First-principles data

Within PBEsol, CN$_{2}$Ti$_{6}$Zr$_{3}$ [C2/m, monoclinic] (under biaxial strain of +2.4% in the (001) plane) is found to have an electronic density of states near the Fermi level (within about 0.4 eV) of 0.740 states/eV per atom, a strain energy E$_{s}$ of 14.17 meV atom⁻¹ and an average in-plane stress (tensile positive) of 6.160 GPa. Within r2SCAN, CuPd$_{2}$Sn$_{2}$ [C2/m, monoclinic] is found to have an electronic density of states near the Fermi level (within about 0.4 eV) of 0.275 states/eV per atom and a highest phonon frequency at q = 0 for the cell used in the calculation of 185.4 cm-1. YTi2AlC [P4/mmm] was studied in LDA, where its electronic density of states near the Fermi level (within about 0.4 eV) equals 0.712 states/eV per atom, its highest phonon frequency at q = 0 for the cell used in the calculation equals 641.4 cm-1, its Voigt–Reuss–Hill shear modulus equals 90.69 GPa, its polycrystalline Young's modulus (Hill) equals 221.4 GPa, its Voigt-Reuss-Hill Poisson ratio ν$_{VRH}$ equals 0.221 and its polycrystalline longitudinal elastic wave velocity v$_{l}$ equals 7.495 km s⁻¹. NiAl [Pmmn] was studied in HSE06, where its electronic density of states near the Fermi level (within about 0.4 eV) equals 0.318 states/eV per atom. Cu$_{2}$Mg$_{2}$SbSn [P$\bar{4}$m2, tetragonal] was studied in PBEsol, where its electronic density of states near the Fermi level (within about 0.4 eV) equals 0.256 states/eV per atom, its Voigt–Reuss–Hill shear modulus equals 42.99 GPa, its polycrystalline Young's modulus (Hill) equals 108.1 GPa, its highest phonon frequency at q = 0 for the cell used in the calculation equals 245.1 cm-1, its enthalpy of mixing ΔH$_{mix}$ from the F$\bar{4}$3m end members MgCuSn and MgCuSb equals -5.285 meV atom⁻¹ and its Voigt-Reuss-Hill Poisson ratio ν$_{VRH}$ equals 0.258. Mg3CuO4 [Pm-3m] was studied in HSE06, where its electronic density of states near the Fermi level (within about 0.4 eV) equals 0.135 states/eV per atom and its highest phonon frequency at q = 0 for the cell used in the calculation equals 569.0 cm-1. MoN$_{2}$Ti [P$\bar{6}$, hexagonal] (same cell size and shape as ZrMoN$_{2}$) was studied in r²SCAN+SOC, where its electronic density of states near the Fermi level (within about 0.4 eV) equals 0.239 states/eV per atom. Al6SbAsTe4 [C2/m] was studied in LDA, where its electronic density of states near the Fermi level (within about 0.4 eV) equals 0.278 states/eV per atom. ordered Hf$_{0.75}$Zr$_{0.25}$TaN [I4mm, tetragonal] was studied in r2SCAN, where its electronic density of states near the Fermi level (within about 0.4 eV) equals 0.429 states/eV per atom, its highest phonon frequency at q = 0 for the cell used in the calculation equals 588.5 cm-1 and its enthalpy of mixing ΔH$_{mix}$ from the P4/nmm end members ZrTaN and HfTaN equals 1.063 meV atom⁻¹. Within rVV10, AgMg$_{4}$Zn [Cmmm, orthorhombic] is found to have an electronic density of states near the Fermi level (within about 0.4 eV) of 0.346 states/eV per atom. AlPtSn [F$\bar{4}$3m, cubic] was studied in LDA (remark: doubtful), where its electronic density of states near the Fermi level (within about 0.4 eV) equals 0.375 states/eV per atom. Co$_{2}$FeMnNi$_{6}$ [Pm, monoclinic] was studied in LDA, where its electronic density of states near the Fermi level (within about 0.4 eV) equals 1.419 states/eV per atom, its spin polarization near the Fermi level equals -33.37 % and its maximum spin magnetic moment on a single atom equals 2.214 μB. ordered Sn$_{3.5}$Si$_{2.5}$C [R3m, rhombohedral] was studied in r²SCAN+SOC, where its electronic density of states near the Fermi level (within about 0.4 eV) equals 0.271 states/eV per atom. Ca$_{2}$Zn [I4/mcm, tetragonal] was studied in PBEsol (remark: doubtful), where its electronic density of states near the Fermi level (within about 0.4 eV) equals 0.917 states/eV per atom. Mn$_{2}$NiPt$_{9}$ [P$\bar{3}$m1, trigonal] was studied in v2-sregTM, where its electronic density of states near the Fermi level (within about 0.4 eV) equals 0.907 states/eV per atom, its spin polarization near the Fermi level equals -3.67 % and its maximum spin magnetic moment on a single atom equals 3.739 μB. In$_{6}$N$_{4}$PSb [P3m1, trigonal] was studied in PBEsol, where its electronic density of states near the Fermi level (within about 0.4 eV) equals 0.158 states/eV per atom, its Voigt–Reuss–Hill shear modulus equals 12.21 GPa, its polycrystalline Young's modulus (Hill) equals 34.43 GPa, its elastic tensor component C$_{11}$ equals 120.5 GPa, its elastic tensor component C$_{12}$ equals 61.01 GPa and its elastic tensor component C$_{13}$ equals 28.48 GPa. Nb3CrC4 [Pm-3m] was studied in HISS, where its electronic density of states near the Fermi level (within about 0.4 eV) equals 0.214 states/eV per atom, its spin polarization near the Fermi level equals -20.42 %, its highest phonon frequency at q = 0 for the cell used in the calculation equals 645.7 cm-1 and its maximum spin magnetic moment on a single atom equals 2.551 μB. ordered Sr$_{0.5}$Ca$_{0.5}$NiSi [P4mm, tetragonal] was studied in rSCAN, where its electronic density of states near the Fermi level (within about 0.4 eV) equals 0.668 states/eV per atom. Within r2SCAN, ordered NbNiSi$_{0.5}$Ge$_{0.5}$ [Imma, orthorhombic] is found to have an electronic density of states near the Fermi level (within about 0.4 eV) of 0.683 states/eV per atom, a highest phonon frequency at q = 0 for the cell used in the calculation of 399.1 cm-1 and an enthalpy of mixing ΔH$_{mix}$ from the P4/nmm end members NbNiSi and NbNiGe of 3.010 meV atom⁻¹. AlBa$_{3}$Pd$_{3}$Si$_{2}$Zn$_{3}$ [Cm, monoclinic] was studied in r2SCAN, where its electronic density of states near the Fermi level (within about 0.4 eV) equals 0.525 states/eV per atom. Within r²SCAN+rVV10, SiSnTe$_{3}$ [P$\bar{3}$1m, trigonal] is found to have an electronic density of states near the Fermi level (within about 0.4 eV) of 0.328 states/eV per atom. Within r2SCAN, P$_{4}$Pd$_{4}$Zr$_{3}$ [I$\bar{4}$2m, tetragonal] is found to have an electronic density of states near the Fermi level (within about 0.4 eV) of 0.269 states/eV per atom. Bi$_{2}$CaIn [C2/m, monoclinic] was studied in vdW-DF-cx, where its electronic density of states near the Fermi level (within about 0.4 eV) equals 0.445 states/eV per atom. TaMn2S6 [C2/m] was studied in r²SCAN-L, where its electronic density of states near the Fermi level (within about 0.4 eV) equals 0.386 states/eV per atom, its spin polarization near the Fermi level equals -61.87 % and its maximum spin magnetic moment on a single atom equals 2.661 μB. Within rVV10+SOC, AgBrCl [P2/m] is found to have an electronic density of states near the Fermi level (within about 0.4 eV) of 0.668 states/eV per atom. SnGe8C3 [Pmm2] was studied in GFN1-xTB (tight binding), where its electronic density of states near the Fermi level (within about 0.4 eV) equals 0.225 states/eV per atom. Within PBEsol, ordered Sr$_{0.5}$Ca$_{1.5}$Ag$_{3}$Ge [R3m, rhombohedral] (remark: doubtful: it relaxed to a cell whose proportions differ from the given one's by over 8%) is found to have an electronic density of states near the Fermi level (within about 0.4 eV) of 0.524 states/eV per atom. Within rVV10, LaLuCo2Si2 [Imma] (+2.4% uniaxial strain along [100]) is found to have an electronic density of states near the Fermi level (within about 0.4 eV) of 0.700 states/eV per atom. A15 IrTi$_{3}$ [Pm$\bar{3}$n, cubic] was studied in WC, where its electronic density of states near the Fermi level (within about 0.4 eV) equals 1.347 states/eV per atom. Within r2SCAN, MnPt$_{2}$Ta [Fmmm, orthorhombic] is found to have an electronic density of states near the Fermi level (within about 0.4 eV) of 0.532 states/eV per atom, a spin polarization near the Fermi level of -43.05 % and a maximum spin magnetic moment on a single atom of 3.575 μB. hcp Sc [P63/mmc] was studied in r2SCAN, where its electronic density of states near the Fermi level (within about 0.4 eV) equals 1.686 states/eV per atom, its Voigt–Reuss–Hill shear modulus equals 27.84 GPa, its polycrystalline Young's modulus (Hill) equals 71.48 GPa, its elastic tensor component C$_{11}$ equals 98.96 GPa, its elastic tensor component C$_{12}$ equals 44.06 GPa and its elastic tensor component C$_{13}$ equals 28.67 GPa. As measured, it has a shear modulus of 29.1 GPa (hexagonal), a Young's modulus of 75.2 GPa (298 K), a C11 of 99.3 GPa (295 K, measured values compiled by Hearmon), a C12 of 39.7 GPa (hexagonal, single crystal, 298 K) and a C13 of 29.4 GPa (α, close-packed hexagonal, single crystal, 300 K). La$_{2}$Mg$_{3}$ [C2/m, monoclinic] was studied in HISS (remark: doubtful: the cells may differ in a second way, such as a distortion that only some of them made, so their differences needn't come from the stated change), where its electronic density of states near the Fermi level (within about 0.4 eV) equals 0.740 states/eV per atom.